{"compound": "Hf₅C₂N₃", "space_group": "R3̄m, #166", "system": "-2.4% (0001) biaxial strain", "method": "DFT (PBE)", "lattice constant a [Å]": 3.166, "cell parameter along the c axis [Å]": 40.24, "density [g/cm³]": 13.67, "mean NN distance [Å]": 2.252, "distance from hafnium to the closest atom in its first coordination shell [Å]": 2.241, "maximum first-shell Hf–neighbour separation r_max [Å]": 2.300}
{"compound": "ZrCs₄GeCl₁₂", "space_group": "R3̄m, #166", "method": "DFT (PBEsol)", "density [g/cm³]": 3.418, "mean NN distance [Å]": 2.661, "lattice constant a [Å]": 7.283, "cell parameter along the c axis [Å]": 35.57, "average distance from the Zr site to its 6 nearest neighbors [Å]": 2.461}
{"compound": "cubic FeBaO₃", "space_group": "Pm3̄m, #221", "system": "ferromagnetically ordered", "lab value": "FeBaO3 (cubic perovskite, Pm-3m): saturation moment per atom = 0.7 μB (powder, in a saturating field, magnetisation)", "method": "DFT (PBE)", "magnetic moment per atom [μB per atom]": 0.71}
{"compound": "PtSr₂TeO₆", "space_group": "I4/m, #87", "method": "DFT (r2SCAN)", "computed E_gap [eV]": 0.15}
{"compound": "AgCuK₄P₂", "space_group": "C2/m, #12", "system": "+0.5% (100) biaxial strain", "method": "DFT (PBEsol)", "directional harmonic mean hole mass ⟨1/m_h*⟩⁻¹ [m_e]": 1.837, "strain energy per atom [meV/atom]": 0.116, "direction-averaged in-plane stress σ_ip (positive for tension) [GPa]": 0.205}
{"compound": "Zn₂CdNi", "space_group": "P4/mmm, #123", "method": "DFT (PBE)", "wavenumber of the lowest-lying optical phonon at the Brillouin zone centre (negative if imaginary) [cm⁻¹]": 57.10}
{"compound": "In₂CuAg", "space_group": "Pmm2, #25", "method": "DFT (PBEsol)", "electronic density of states near the Fermi level (within about 0.2 eV) [states/eV per atom]": 0.292, "average Fermi velocity [10⁵ m/s]": 9.714, "⟨ρλ⟩ (orientational average) [10⁻¹⁶ Ω m²]": 10.89}
{"compound": "Sn₂CuCo", "space_group": "P3̄m1, #164", "system": "-0.5% (112̄0) biaxial strain", "method": "WC", "electronic density of states near the Fermi level (within about 0.2 eV) [states/eV per atom]": 0.643, "average Fermi velocity [10⁵ m/s]": 5.415}
{"compound": "rock-salt HfN", "space_group": "Fm3̄m, #225", "lab value": "volume = 11.53 Å³/atom (diffraction)", "method": "PET-OMAD-S (machine-learned potential)", "volume per atom [Å³/atom]": 11.4}
{"compound": "ordered Ga₀.₆₂₅Al₀.₃₇₅Se", "space_group": "P3m1, #156", "system": "-2% (0001) biaxial strain", "method": "PET-OMat-S+D3(BJ) (machine-learned potential)", "volume per atom [Å³/atom]": 23.7}
{"compound": "Nb2WMo", "space_group": "P2/m", "system": "-3.6% biaxial strain in the (100) plane", "method": "DFT (r2SCAN)", "electronic density of states near the Fermi level (within about 0.2 eV) [states/eV per atom]": 0.603, "average Fermi velocity [10⁵ m/s]": 6.717, "strain energy per atom [meV/atom]": 35.53, "direction-averaged in-plane stress σ_ip (positive for tension) [GPa]": -10.17}
{"compound": "Al₃IrCoNi", "space_group": "P4mm, #99", "method": "DFT (PBE)", "volume per atom [Å³/atom]": 12.6}